formula & space group & system & theory & remark & result & measured \\
\hline
ILuPTl & - & S_I in a sheet, doped with 25% sulfur & AM05 & doubtful & work function 5.17 eV & - \\
GaAl3N4 & P-43m & O substituting for N, 1 in 16 & PBEsol+D3(BJ) & doubtful: it includes the strain energy of another functional's geometry & substitution energy -0.63 eV & - \\
CHf₂N₂V & Imm2 & - & r²SCAN+rVV10 & not the ground state; doubtful & near-Fermi-level density of states (DOS, window half-width ≈ 0.2 eV) 0.472 states/eV per atom & - \\
FH₄P & P6₃mc & Se_F, on 1 of 6 sublattice sites & r²SCAN & - & cell spin magnetic moment 1 μB; maximum local spin moment 0.090 μB & - \\
AlIn₂NSb₂ & P3m1 & neutral V_In (4-fold site), 24 atoms per supercell & GGA-PBEsol & - & average outward displacement of the defect's nearest neighbors -0.493 Å; largest atomic shift in the host crystal 0.562 Å & - \\
ZB InP & - & (110) facet, 16.8 Å thin film & SevenNet-l3i5 (machine-learned potential) & - & surface energy γ 0.57 J/m^2 & surface energy = 0.86 J/m² (single crystal, (110) face, indentation bend fracture) \\
wurtzite AlN & P6₃mc & (101̄0) facet, 16.2 Å thin film & PBE+D3(BJ) & - & theoretical lowest direct band-gap energy E_dir 2.896 eV & bulk AlN (wurtzite, P63mc): band gap = 6.2 eV (300 K, direct) \\
Pd & Fd3̄m & (001) facet, 8.4 Å thin film & GGA-PBEsol & doubtful & near-Fermi-level density of states (DOS, window half-width ≈ 0.2 eV) 1.962 states/eV per atom & - \\
L12 PtNi3 & Pm-3m & (111) surface, 8.4 Å film & GGA-PBE & - & avg. NN distance rNN 2.543 Å; slab thickness between the outermost nuclei 6.345 Å; closest atom–atom distance 2.526 Å & - \\
Bi2InSbTe6 & Pm & sheet, 1 layer & PBE+D3(BJ) & doubtful & ionization energy 5.08 eV & - \\
Pt₃Se₅Te & Cm & - & PBE+D3(BJ) & doubtful & near-Fermi-level density of states (DOS, window half-width ≈ 0.4 eV) 0.293 states/eV per atom & - \\
BiS₄SbSn & - & neutral V_Sb in a sheet, 28-atom cell, chemical potentials of the pure elements & GGA-PBEsol & doubtful & E_f 1.75 eV & - \\
GeSb₂SeTe₃ & - & Sn_Sb (next to 6 Te) in a sheet, doped with 12.5% tin & GGA-PBE & doubtful & work function 4.21 eV & - \\
MnCoSn2O6 & R3 & - & PET-OMat-S (machine-learned potential) & not the ground state & polycrystalline transverse sound velocity 3.392 km/s; Debye characteristic temperature from elastic data 493.2 K & - \\
3R-CaSi₂ & R3̄m & Sb_Si, 6.25% Sb-doped, under -1.2% (0001) epitaxial strain & GGA-PBE & - & near-Fermi-level density of states (DOS, window half-width ≈ 0.4 eV) 0.277 states/eV per atom & - \\
In2GaAl2As5 & Cm & neutral As-on-Al antisite (site 1 of 2), 30-atom cell & RPBE & - & theoretical HOMO-LUMO gap 0.000 eV & - \\
In3GaAlP4As & Cm & - & B3LYP & doubtful: it includes the strain energy of another functional's geometry & enthalpy of mixing ΔH_mix from the Cm end members Ga₄AlP₄As and In₄AlP₄As 10.63 meV atom⁻¹ & - \\
ordered Hf₀.₅Zr₀.₅S₁.₅Se₀.₅ & P3m1 & - & DFT-LDA & - & theoretical largest energy gap near the Fermi level 0.300 eV; theoretical HOMO-LUMO gap 0.300 eV & - \\
BaO₃Sr₂ & P3̄m1 & (101̄0) facet, 9.6 Å thin film & HSE06@PBE & - & theoretical bandgap energy 1.81 eV & - \\
Ge₂Si₃Sn & Imm2 & (100) facet, 8.1 Å layer with hydrogen surface passivation & GGA-PBE & - & ionization energy 4.50 eV & - \\
ordered AlSe₀.₇₅S₀.₂₅ & P3m1 & As_S, doped with 25% arsenic & DFT-LDA & - & maximum local spin moment 0.321 μB & - \\
AuK₃O & Pm3̄m & - & GGA-PBEsol & - & Hill shear modulus 12.66 GPa; aggregate Young's modulus Y (VRH) 31.70 GPa; elastic tensor component C11 46.76 GPa; elastic tensor component C12 8.59 GPa; elastic tensor component C44 9.56 GPa & - \\
Ag₂BaS₂ & P3̄m1 & (112̄0) facet, 8.8 Å thin film & HSE06@PBE & - & theoretical lowest direct band-gap energy E_dir 2.070 eV & - \\
ordered GaSb₀.₂₅As₀.₇₅ & P4̄3m & neutral Ga_As, 32-atom cell, chemical potentials of the pure elements & PET-OMat-S (machine-learned potential) & - & E_f 1.55 eV & - \\
NiAs-type CrTe & P63/mmc & (11-20) surface, 8.2 Å film & PET-OMat-S (machine-learned potential) & - & surface energy γ 0.42 J/m^2 & - \\
Ga₂InSb₃ & I4̄m2 & - & PET-MAD-S 1.6 (machine-learned potential) & - & elastic tensor component C44 33.53 GPa; ν (Hill average) 0.264; Vickers hardness predicted by an empirical model 3.843 GPa; isotropic aggregate VP 3.781 km/s; polycrystalline transverse sound velocity 2.142 km/s; Debye characteristic temperature from elastic data 225.9 K & - \\
α-SnSe & Pnma & - & LDA (VWN) & - & theoretical bandgap energy 0.47 eV & band gap = 0.9 eV (Pnma, indirect) \\
B₄CoFe₃ & Amm2 & neutral Cᵢ, 24-atom cell, chemical potentials of the pure elements & GGA-PBEsol & - & E_f 3.00 eV & - \\
InGaTe2 & I4/mcm & Sn substituting for Ga, 1 in 8 & rSCAN & doubtful: the moment doesn't fit the electron count, so bands are partly filled on this k-mesh & theoretical HOMO-LUMO gap 0.000 eV & - \\
SnTe₈Ti₂Zr & P2/m & - & PBE+D3(BJ) & - & formation enthalpy -0.55 eV atom⁻¹ & - \\
Sr2Si & Pnma & - & GGA-PBEsol & - & a 7.962 Å; cell parameter along the b axis 5.087 Å; c-axis length 9.475 Å; mass per unit volume 3.519 g cm⁻³; avg. NN distance rNN 3.163 Å; closest atom–atom distance 3.131 Å & a = 8.13, b = 5.16, c = 9.54 Å (diffraction, on the paper's own axes) \\
Si3C & Imm2 & (110) surface, 16.1 Å film & PET-OMat-S (machine-learned potential) & - & surface energy γ 1.40 J/m^2 & - \\